DFT results

At the rev-vdW-DF2 level, YSc2Ga2N5 (space group Immm) shows a calculated band gap of 0.9 eV.

At the LDA (VWN) level, CdAl5 (space group P2/m) shows a calculated band gap of 0.0 eV.

At the PW91 level, CaLa4CdSe8 (space group I-4) shows a calculated band gap of 1.3 eV.

According to TPSS, ordered CoGe0.5Si0.5 (space group P21) has a calculated band gap of 0.0 eV.

At the SCAN level, matlockite (PbFCl) (space group P4/nmm) shows a calculated band gap of 3.8 eV. As measured, it has an optical gap of 4.59 eV (single crystal, transmission edge).

At the HSE06@PBE level, HfSi3O8 (space group C2/m) (+0.75% [010]/[100] shear strain) shows a calculated band gap of 5.5 eV.

According to DFT-r2SCAN, HfTaNb2N4 (space group P2/m) (at 2.5 GPa) has a calculated band gap of 0.0 eV.

According to WC, antiperovskite Na3OI (biaxially strained by +2.4% in the (001) plane, cell otherwise fixed) has a calculated band gap of 1.8 eV.

At the HSEsol level, SnPbS2 (space group P4/mmm) (remark: doubtful: the step to a band edge, which was taken from another method's bands, may not hold here) shows a calculated band gap of 0.0 eV. When SnPbS2 (Pnma) is measured, the optical gap is 1.05 eV.

According to revTPSS, CoCu (space group P63/mmc) ((0001) plane strained biaxially by +0.5%) has a calculated band gap of 0.0 eV.

At the GW (G₀W₀@PBE) level, ordered KI0.5Br0.5 (space group P4/mmm) shows a calculated band gap of 6.3 eV.

According to DFT-r2SCAN, ScGaAl2O6 (space group R32) (R32 ordering, 75% unlike pairs) has a calculated band gap of 5.4 eV.

According to r2SCANh, Pb2HfTiO6 (space group P4mm) ((100) plane strained biaxially by -1.5%) has a calculated band gap of 3.4 eV.

According to DFT-PBEsol, SnSi11 (space group Cm) ((001) plane strained biaxially by +1.5%) (remark: doubtful: the gap is so narrow that the bands may be crossed or inverted) has a calculated band gap of 0.1 eV.

At the DFT-PBEsol level, MgCd2CuO4 (space group R3m) shows a calculated band gap of 0.0 eV.

At the DFT (LDA) level, B1 AgCl (P21/m symmetry prior to optimization) shows a calculated band gap of 0.6 eV. Measurements on it find a band gap of 3.2 eV (298 K).

According to HSE06@PBE, ordered Ga0.75Al0.25P (space group P3m1) has a calculated band gap of 2.2 eV.

At the mBJ level, YLuTa2O8 (space group C2) (uniaxially strained by +3% along [010]) shows a calculated band gap of 5.3 eV.

At the DFT-r2SCAN level, Ti3AlC2 MAX phase (uniaxially strained by +3% along [0001]) shows a calculated band gap of 0.0 eV. In experiments on unstrained Ti3AlC2 (MAX phase, P63/mmc), the band gap is 0 eV (a metal, no gap).

At the revTPSS level, Ti5TaAl2C4 (space group P3m1) ((0001) plane strained biaxially by -1.2%) shows a calculated band gap of 0.0 eV.

At the B3LYP level, Y2GeMoS8 (space group I-4m2) ((001) plane strained biaxially by -3%) shows a calculated band gap of 1.8 eV.

At the HSE06@PBE level, Ag2Mg2CS (space group P4mm) shows a calculated band gap of 1.1 eV.

At the DFT-PBEsol level, Ba2SrTi3O9 (space group Amm2) ((001) plane strained biaxially by +0.8%) shows a calculated band gap of 2.0 eV.

At the DFT-r2SCAN level, BaSrTi2O6 (space group R3m) shows a calculated band gap of 2.7 eV. In experiments on Ba0.5Sr0.5TiO3 (alloy, Pm-3m), the optical gap is 3.96 eV (film).

At the TPSS level, VMoN2 (space group P-6m2) shows a calculated band gap of 0.0 eV.

At the DFT-PBEsol level, a two-dimensional structure of Al4TeSeS2 shows a calculated band gap of 1.3 eV.

According to GLLB-SC, defect chalcopyrite ZnGa2S4 (space group I-4) has a calculated band gap of 4.0 eV.

At the DFT-PBE level, SnSi4CGe4 (space group R3m) (at 9 GPa) shows a calculated band gap of 0.0 eV.

According to PBE0@PBE, wurtzite ZnSe has a calculated band gap of 3.1 eV. Measurements on it find a band gap of 2.8 eV (wurtzite, 0 K, direct).

At the PBE+D3(BJ) level, Hf2ZrNbTe8 (space group P-3m1) shows a calculated band gap of 0.0 eV.

At the DFT-PBE level, Ge4S2SeTe (space group Cm) (uniaxially strained by +3% along [001]) shows a calculated band gap of 0.3 eV.

According to GFN1-xTB (tight binding), Ge-III has a calculated band gap of 0.6 eV.